Compound; Space group; System; expt.; Theory; V/N [Å3/atom]
rocksalt BiY; Fm-3m, no. 225; -; -; r²SCAN; 31.6
AsGa2AlN4; P-4m2, no. 115; 12 GPa; -; PET-OMat-S (machine-learned potential); 11.6
chromium hafnium zirconium nitride (Cr3Hf2ZrN6); Amm2, no. 38; 8 GPa; -; SevenNet-0 (machine-learned potential); 10.2
cubic perovskite NbSrO3; Pm-3m, no. 221; -1% uniaxial deformation along [110]; unstrained NbSrO3 (Pnma): volume 13.07 Å³/atom (diffraction); PBE; 13.4
intermetallic Fe2RhCo; P4/mmm, no. 123; -; -; PBEsol; 12.1
intermetallic Ru2Pb3; P-4c2, no. 116; -; -; PBEsol; 20.6
ordered Si0.5Sn0.5; R3m, no. 160; -; -; PBEsol; 26.9
intermetallic AuAg; P-6m2, no. 187; -; -; PBE; 17.9
strontium lead niobium oxide (SrPbNb2O6); P4/mmm, no. 123; -; -; r²SCAN; 13.3
molybdenum niobium nitride (MoNbN2); P-6m2, no. 187; -; -; PET-OMAD-S (machine-learned potential); 10.1
WPtS4; P-6m2; -; -; PBE+D3(BJ); 18.1
Al3PAs2; P3m1; -; -; WC; 22.1
titanium niobium nitride (TiNbN2); C2/m, no. 12; -0.75% uniaxial deformation along [010]; -; AM05; 9.9
lanthanum titanium oxide (La2TiO5); Pnma, no. 62; biaxially strained by +1% in the (001) plane; unstrained La2TiO5 (Pnma): volume 15.32 Å³/atom (diffraction); PET-MAD-S 1.6 (machine-learned potential); 15.6
ordered In0.25Ga0.75As; P-43m, no. 215; -; -; PBEsol; 24.0
BiY4AsO4; C2/m, no. 12; -4.5% uniaxial deformation along [010]; -; MACE-MPA-0 (machine-learned potential); 19.3
rocksalt GaN; -; -; GaN (P63mc): volume 11.52 Å³/atom (diffraction); rev-vdW-DF2; 9.8
Se; P3121; +3% biaxial strain in the (0001) plane; unstrained Se (P3221): volume 27.10 Å³/atom (diffraction); PBE+D3(BJ); 25.5
HfTiSe4; Cmmm; at 6 GPa; -; r²SCAN; 22.8
In2CS; R3m, no. 160; -; -; PBE; 21.7
WSSe; Pm, no. 6; -; -; PET-MAD-S 1.6+D3(BJ) (machine-learned potential); 19.3
ilmenite-type ZnTiO3; R-3; -2.4% biaxial strain in the (11-20) plane; -; MACE-MPA-0 (machine-learned potential); 10.4
ZnSiN2; P21/c, no. 14; 5 GPa; -; r²SCAN; 10.5
PbGeC2; P3m1; -; -; PBEsol; 14.9
SnGe2Te2Se; P1, no. 1; -; -; PET-OMat-S (machine-learned potential); 28.8
ruthenium niobium oxide (RuNbO4); Cmmm, no. 65; biaxially strained by -1% in the (001) plane; -; PBE; 11.3
intermetallic AgZr2; Fd-3m, no. 227; -; AgZr2 (I4/mmm): volume 21.08 Å³/atom (diffraction); MEAM (force field); 21.6
CdZnSe2; P3m1; at 6 GPa; -; PBEsol; 23.1
Mn21Ge2C6; Fm-3m, no. 225; -; -; PBE; 9.9
Mg3In3Si2; Pm; -; -; PBE; 23.0
ordered Mg0.2Hg0.8S0.2Se0.8; Imm2, no. 44; -; -; PBEsol; 27.6
tetradymite-type Sb2SeTe2; R-3m, no. 166; -; volume 30.32 Å³/atom (302 K, diffraction); vdW-DF-C09; 30.9